Calculations on ordered Si$_{0.5}$Ge$_{0.5}$ (R$\bar{3}$m) (uniaxial strain ε = +2% along [11$\bar{2}$0]) with Tersoff (force field) (remark: without LO-TO splitting) yield a top zone-centre optical mode of 500 cm⁻¹. In the lab, Si0.5Ge0.5 (diamond-type random alloy, Fd-3m) shows a highest zone-centre phonon of 490 cm⁻¹ (film, 300 K, Raman scattering). Calculations on Pb$_2$SnTiO$_6$ (Imm2) with MACE-MPA-0 (machine-learned potential) (remark: without LO-TO splitting) yield a top zone-centre optical mode of 721 cm⁻¹. Calculations on CaF2-type CoSi$_2$ with SCAN (remark: without LO-TO splitting) yield a top zone-centre optical mode of 349 cm⁻¹. Calculations on A-La$_2$O$_3$ (-4.5% biaxial strain parallel to (11$\bar{2}$0), zero out-of-plane strain) with GGA-PBEsol (remark: without LO-TO splitting) yield a top zone-centre optical mode of 476 cm⁻¹. As measured, unstrained La2O3 (P-3m1) has a highest zone-centre phonon of 408 cm⁻¹ (single crystal, Raman spectroscopy).